Compound  Space group  System  Method  Remark  Result  experimental value
Zr3RhNi2  P4/mmm  -  r2SCAN+rVV10  -  theoretical bandgap energy 0.00 eV  -
alpha-Si3N4  P31c  -  DFT-r2SCAN  -  unit-cell parameter a 7.752 Å; lattice parameter c 5.619 Å; ρ 3.186 g cm⁻³; average nearest-neighbor distance 1.727 Å; average nearest-neighbor distance around Si (CN = 4) 1.735 Å  a = 7.748, c = 5.618 Å (hexagonal, 298 K, hexagonal form with the longer c axis), density = 3.2 g/cm³ (α, 300 K)
In2SnPb  F222  -  MACE-MPA-0 (machine-learned potential)  -  mixing energy relative to InSn and InPb in the I41/amd structure 2.411 meV/atom  -
LiCuGa2Se2S2  C2  -  DFT-r2SCAN  -  lowest zone-center optical phonon frequency (negative if imaginary) 75.23 cm⁻¹  -
Ta2NiAl3  P6_3/mmc  -  DFT-HSE06  -  E_form -0.55 eV/atom  -
KCdPO4  I-4  -  DFT-r2SCAN  without LO-TO splitting  highest phonon wavenumber at q = 0 (without LO–TO splitting) 1021 cm⁻¹  -
Co3Ni  Pm-3m  under 6 GPa pressure  r2SCAN+SOC  -  DOS within ~0.2 eV of EF 0.793 states/eV per atom; largest on-site spin moment 1.907 Bohr magnetons; max. abs. orbital moment on a single atom 0.070 Bohr magnetons  -
TiHf3S5Se3  P3m1  -  rVV10  -  ρ 5.803 g cm⁻³; average nearest-neighbor distance 2.585 Å; unit-cell parameter a 3.667 Å; lattice parameter c 24.10 Å; ⟨d⟩ from the Hf site to its 6 NNs 2.606 Å  -
LaPt2Al2  P4/mmm  -  MACE-MPA-0 (machine-learned potential)  -  atomic volume 19.9 Å³/atom  -
InAl2As2Sb  Cm  -  r2SCAN+SOC  -  theoretical bandgap energy 0.47 eV  -
ramsdellite TiO2  Pnma  -  DFT-r2SCAN  -  lowest zone-center optical phonon frequency (negative if imaginary) 57.80 cm⁻¹; one-third of the trace of the high-frequency dielectric tensor 5.729; directionally averaged long-wavelength refractive index 2.393  TiO2 (phase not stated): refractive index = 2.9 (at 488 nm, 298 K); TiO2 (rutile, P42/mnm): electronic permittivity = 7.37 (weighted mean over directions)
CsPbBr3  I4/mcm  +1.6% biaxial strain in the (110) plane  revTPSS  -  theoretical minimum direct band gap 2.005 eV  -
AuMnSb  P4/nmm  -  MACE-MPA-0 (machine-learned potential)  not the ground state; without LO-TO splitting  highest phonon wavenumber at q = 0 (without LO–TO splitting) 172 cm⁻¹  -
LaRuSi3  I4mm  -  DFT-PBEsol  -  DOS within ~0.2 eV of EF 0.367 states/eV per atom  -
La2Ni3Sn  P-6m2  -  HISS  -  DOS within ~0.2 eV of EF 0.445 states/eV per atom  -
AlZn  I4_1/amd  -  DFT (LDA)  -  E_form 0.03 eV/atom  -
Y6InAgZn4  I4/mmm  -  r2SCAN+SOC  -  theoretical bandgap energy 0.00 eV  -
FeCu4S4  I-42m  -  PBEsol+DMFT  -  maximum PM-phase persistent d-shell moment 2.821 Bohr magnetons; instantaneous d-shell moment (maximum over sites) 3.021 Bohr magnetons  -
MgPbS2  C2/m  -  DFT-r2SCAN  -  conduction-band effective mass 0.32 m_e  -
In2Al5As5P2  R3m  -  DFT-PBEsol  -  atomic volume 23.5 Å³/atom  -
CdIn4As4Se  R3m  -  DFT-HSE06  -  theoretical bandgap energy 0.40 eV  -
KLi2Sb  R-3m  -  DFT-PBEsol  -  θD from elastic constants 250.6 K  -
GeO2  Cc  -  DFT-PBEsol  -  atomic volume 16.3 Å³/atom  GeO2 (P42/mnm): volume = 9.23 Å³/atom (diffraction)
Cd3Sb2S4Te2  R-3m  -  rVV10  -  elastic stiffness c13 28.93 GPa; elastic stiffness c33 59.22 GPa; elastic stiffness c44 18.17 GPa; Poisson's ratio (Voigt–Reuss–Hill average) 0.295  -
VFeCoGa  F-43m  under biaxial strain of +1.6% in the (001) plane, other dimensions fixed  DFT (LDA)  -  DOS within ~0.2 eV of EF 0.991 states/eV per atom; mean carrier speed at the Fermi energy 1.369 10⁵ m/s; spin polarization near the Fermi level 60.60 %; largest on-site spin moment 0.498 Bohr magnetons  -
Ta2TiB6  P6/mmm  -  DFT-HSE06  -  theoretical bandgap energy 0.00 eV  -
VWP2  Pmc2_1  -  DFT-PBEsol  -  bulk modulus 205 GPa  -
AgAlS2  R-3m  -1% equibiaxial strain in (0001)  PBEsol on HSE06 bands with spin–orbit coupling  -  300 K electron mobility averaged over x, y and z 197.3 cm² V⁻¹ s⁻¹; electron mobility at 300 K averaged over directions in the strained plane 197.1 cm² V⁻¹ s⁻¹; μe at 300 K (⊥ strained plane) 197.7 cm² V⁻¹ s⁻¹; direction-averaged hole drift mobility at 300 K 33.48 cm² V⁻¹ s⁻¹; mean in-plane hole mobility at 300 K (plane of strain) 39.13 cm² V⁻¹ s⁻¹; hole mobility μh normal to the plane of strain at 300 K 22.18 cm² V⁻¹ s⁻¹  -
Sr4SiGeO8  F222  -  DFT-HSE06  -  bulk modulus 87 GPa  -
MgCuIn  F-43m  -  DFT (LDA)  -  atomic volume 19.0 Å³/atom  -
In3Ga2P4Sb  R3m  -  N12  -  elastic stiffness c44 25.86 GPa; Poisson's ratio (Voigt–Reuss–Hill average) 0.284; Vickers hardness HV from an empirical formula 5.007 GPa; longitudinal wave speed cL in a polycrystal 4.720 km/s; transverse sound velocity vt of the polycrystalline aggregate 2.592 km/s; θD from elastic constants 296.0 K  -
TiRh2Al3  P4/mmm  -  DFT-PBEsol  -  resistivity ρ at 300 K 17.3 μΩ-cm  -